Task: estimate the DFT-r2SCAN result for Rb2MoF4Br2 (space group I4/mmm) (remark: doubtful: two programs disagree under PBEsol).
Answer: cell parameter along the c axis 8.985 angstrom

Task: estimate the rVV10 result for Ga$_2$TeSe (space group P$\bar{6}$m2) (+2.4% [11$\bar{2}$0] uniaxial strain).
Answer: lowest zone-center optical phonon frequency (negative if imaginary) 18.68 1/cm

Task: estimate the DFT-HSE06 result for CdMgS$_2$ (space group P4/mmm).
Answer: lowest zone-center optical phonon frequency (negative if imaginary) 82.73 1/cm

Q: What does r²SCAN50 give for Cd$_8$S$_6$SeTe (space group R3m) (uniaxial ε_[0001] = +2%, ε$_⊥$ = 0)?
A: The calculated E$_g$ is 2.7 eV.

Task: estimate the rMS-RPBEl result for BeCdSeTe (space group Pmm2) (+1.5% [001] uniaxial strain).
Answer: energy relative to the unstrained structure 0.875 meV atom⁻¹ and uniaxial stress (+ tensile, − compressive) 0.819 GPa

Q: What does DFT-r2SCAN give for InBi (space group I4/m)?
A: The density of states within about 0.2 eV of the Fermi energy is 0.491 states/eV per atom.

Q: What does r²SCAN+rVV10+SOC give for CsRbBr$_2$ (space group R$\bar{3}$m)?
A: The heat of formation is -2.2 eV atom⁻¹.

Task: estimate the HSE06+D3(BJ) result for Nb$_3$SnS$_8$ (space group P$\bar{3}$m1).
Answer: bulk modulus K 42 GPa

Q: What does TASK give for Na3LiTe2 (space group P-4m2)?
A: The electron effective mass m* is 0.35 m_0.

Task: estimate the DFT-PBEsol result for Rb2MgCdF6 (space group Fm-3m) (+2.25% biaxial strain in the (001) plane, other dimensions held).
Answer: calculated E$_g$ 4.9 eV

Task: estimate the HSE06+BSE result for Li2SrGeS4 (space group I-42m).
Answer: refractive index at λ = 589 nm from the Bethe–Salpeter equation 2.362

Q: What does PET-OMat-S (machine-learned potential) give for RbIO$_3$ (space group R3m)?
A: The average volume per atom is 20 Å³/atom.
As measured, RbIO3 (Pm-3m) has a volume of 18.47 Å³/atom (diffraction).